DFT results

formula, space group, system, lab value, method, remark, result
ZrSiO4, F-43m, at 1.5 GPa, -, HSE06@PBE, -, computed E_g^dir 6.499 eV
Sn2SrBaSe6, Imm2, -, -, LAK, doubtful: it includes the strain energy of another functional's geometry, formation energy from the elements -1.0 eV per atom
cadmium silicon diarsenide (CdSiAs2), R3m, "+2.4% (0001) biaxial strain, out-of-plane dimension fixed", -, PBE, -, electronic DOS in a window of about ±0.2 eV centered on the Fermi energy 0.273 states/eV per atom
AlW3, Immm, [001] axis strained uniaxially by +1.2%, -, PET-OMAD-S (machine-learned potential), -, atomic volume 15 Å³/atom
NiCuF4, Cmmm, -, -, r2SCAN, doubtful: it includes the strain energy of another functional's geometry, formation energy from the elements -2.0 eV per atom
Pb5S2Se2Te, I-4m2, -, -, r2SCAN, -, formation energy from the elements -0.4 eV per atom
LiNi3Cu3Sn, Amm2, -0.8% biaxial strain in the (100) plane, -, r2SCAN, -, electronic DOS in a window of about ±0.2 eV centered on the Fermi energy 0.467 states/eV per atom; total energy per atom referenced to zero strain 1.413 meV per atom; ⟨σ_∥⟩ (tension positive) -2.254 GPa
LaNbO4, P-4m2, -, -, SCAN, -, formation energy from the elements -3.2 eV per atom
CsCl-type RuTi, -, -, -, PW91, -, electronic DOS in a window of about ±0.2 eV centered on the Fermi energy 0.271 states/eV per atom; average electron speed at the Fermi level 6.581 10⁵ m/s
TaNbP2, Pmc21, -, -, PBEsol, -, computed energy band gap 0.0 eV
MoWSe4, P-6m2, "(0001) biaxial strain, ε = -1.6%", -, PET-OMat-S+D3(BJ) (machine-learned potential), -, atomic volume 19 Å³/atom
MoHfN2, P-6m2, -, -, rSCAN, -, electronic DOS in a window of about ±0.2 eV centered on the Fermi energy 0.590 states/eV per atom; average electron speed at the Fermi level 2.685 10⁵ m/s
Ag2KPS4, I-42m, at 4 gigapascals, -, HSE06@PBE, -, computed E_g^dir 2.195 eV
Ni3PdPt2Fe2, Pmm2, [001] axis strained uniaxially by -1.5%, -, PBEsol, -, cell parameter a 3.652 Å; unit-cell edge length b 3.727 Å; unit-cell edge length c 7.323 Å; density 13.07 g/cm³; mean nearest-neighbour (NN) spacing 2.550 Å; shortest center-to-vertex distance in the Ni coordination polyhedron 2.535 Å
Sn4CuPdNi2, P2/m, -, -, WC, -, electronic DOS in a window of about ±0.2 eV centered on the Fermi energy 0.458 states/eV per atom
SnSiGe2, Pm, -, -, PBE, -, electronic DOS in a window of about ±0.4 eV centered on the Fermi energy 0.076 states/eV per atom
WNbTe4, -, "two-dimensional crystal, in-plane uniaxial ε = +3%, ⊥ shortest lattice translation, other dimensions kept constant", -, PBEsol, -, electronic DOS in a window of about ±0.2 eV centered on the Fermi energy 0.709 states/eV per atom; total energy per atom referenced to zero strain 7.640 meV per atom; uniaxial stress as force per unit width (positive for tension) 2.346 N/m
CePd2Si2, I4/mmm, -0.8% biaxial strain in the (001) plane, -, PBEsol, -, net spin moment 0.0 μB/atom
Sn2Si6C5Ge3, P3m1, -, -, rev-vdW-DF2, -, cell parameter a 3.289 Å; unit-cell edge length c 26.34 Å; density 4.602 g/cm³; mean nearest-neighbour (NN) spacing 2.065 Å
WMoNi2, Pmm2, +0.8% biaxial strain in the (100) plane, -, LDA, doubtful, average electron speed at the Fermi level 3.297 10⁵ m/s
zincblende magnesium monosulfide, -, -, MgS (Fm-3m): volume 17.61 Å³/atom (diffraction), LDA, -, atomic volume 22 Å³/atom
GaInAsSb, P3m1, -, -, MACE-MPA-0 (machine-learned potential), -, lowest optical-branch frequency at the BZ center (negative for an imaginary mode) 44.32 1/cm
wurtzite BeSe, P63mc, -, -, r2SCAN, -, v_t (polycrystal) 3.626 km s⁻¹; elastic-constant Debye temperature T_D 462.0 K
Ge3Si7, R3m, at 6 gigapascals, -, GFN1-xTB (tight binding), -, computed E_g^dir 0.966 eV